Compound; Symmetry; Functional; Result; measured
HgPtPd4Gd2; Pmmm, orthorhombic; r²SCAN; "theoretical density 12.92 g/cm³; decomposition energy (negative if stable) 10 meV per atom; cohesive energy per atom 4.64 eV/atom; N(EF) 0.19 per eV per atom"; -
Ir7Lu4Ge6; Im-3m, cubic; PBE; volume per atom 17 A^3/atom; -
ZnLi2F4; Imma, orthorhombic; TASK; calculated difference between the minimum direct gap and the fundamental gap with the TASK functional 0.00 eV; -
double perovskite ZrMgLa2O6; -; r²SCAN; volume per atom 13 A^3/atom; -
Mo3NaSe3; P63/m, hexagonal; r²SCAN; E_f -0.8 eV/atom; -
1T-iron diiodide; -; PBE; magnetization M 0.0 Bohr magnetons per atom; -
CuAu-ordered InAlAs2; P-4m2; HSE06; E_f -0.5 eV/atom; -
CuRe4Hf9; P63/mmc, hexagonal; r²SCAN; "theoretical density 14.81 g/cm³; decomposition energy (negative if stable) -58 meV per atom; cohesive energy per atom 6.85 eV/atom; N(EF) 0.62 per eV per atom"; -
NaNbO3 (sodium metaniobate); R-3c, rhombohedral; PBE; volume per atom 12 A^3/atom; NaNbO3 (Pbcm): volume 11.92 Å³/atom (diffraction)
CsRbPoF6; F-43m; r²SCAN; r2SCAN high-frequency relative permittivity 2.16; -
NbSiSeBr7; C2, monoclinic; r2SCAN+D4; volume per atom 32 A^3/atom; -
AuKSe2; P4/mbm, tetragonal; HSE06; "calculated Eg (direct) 2.02 eV; theoretical density 5.71 g/cm³; decomposition energy (negative if stable) -17 meV per atom"; -
La2BrCl2; C2/m, monoclinic; r²SCAN; magnetization M 0.0 Bohr magnetons per atom; -
CaNaSb; Pnma, orthorhombic; r2SCAN+rVV10; volume per atom 29 A^3/atom; -
ilmenite-type silver metaantimonate; -; r2SCAN+U; "theoretical density 6.67 g/cm³; decomposition energy (negative if stable) 19 meV per atom"; -
orthorhombic LaFeO3; Pnma; PBE+U; volume per atom 13 A^3/atom; volume 12.11 Å³/atom (diffraction)
A-site-ordered Mn2YBaO6; C2/m, monoclinic; r²SCAN; volume per atom 12 A^3/atom; Mn2YBaO6 (P2): volume 11.58 Å³/atom (diffraction)
Cs2AgScCl6; Fm-3m; PBE; volume per atom 30 A^3/atom; -
PbCs; Pm-3m, cubic; PBE; magnetization M 0.0 Bohr magnetons per atom; -
RuOF; Pmn21, orthorhombic; r²SCAN; magnetization M 0.0 Bohr magnetons per atom; -
SrAg2; Imma; PBE; volume per atom 26 A^3/atom; volume 25.57 Å³/atom (diffraction)
SnMnCu2Te4; I-42m, tetragonal; r²SCAN; E_f -0.3 eV/atom; -
FeNa4O3; C2/m, monoclinic; r²SCAN; calculated Eg (direct) 0.77 eV; -
NiSbTe; P213, cubic; r²SCAN; E_f -0.2 eV/atom; -
Ni2Mn3F10; C2/m; r2SCAN+U; "theoretical density 4.40 g/cm³; decomposition energy (negative if stable) 28 meV per atom"; -
SnCl2; P21/c; r2SCAN+rVV10; volume per atom 30 A^3/atom; SnCl2 (Pnma): volume 26.49 Å³/atom (diffraction)
SrGe2; I41/amd; r²SCAN; magnetization M 0.0 Bohr magnetons per atom; -
xenotime-type scandium(III) phosphate; -; diffusion Monte Carlo on cohesion (with LDA's fixed nodes, against r2SCAN+rVV10); cohesive energy correction ΔE_coh from diffusion quantum Monte Carlo -0.17 eV/atom; -
LiBe3BO5; P1; PBEsol; E_f -2.7 eV/atom; -
Mg5Pb2Se7; R-3m, rhombohedral; Slack's formula on r2SCAN+rVV10's elastic constants; lattice thermal conductivity at room temperature from the Slack model 5.0 W m-1 K-1; -
CdBiO2I; I4mm, tetragonal; G0W0 with spin-orbit coupling; calculated band-gap energy 2.6 eV; CdBiO2I (alloy, I4/mmm): band gap 2.52 eV (nanostructure, optical absorption edge)
As2Te; P-3m1, trigonal; r2SCAN+rVV10; E_f 0.1 eV/atom; -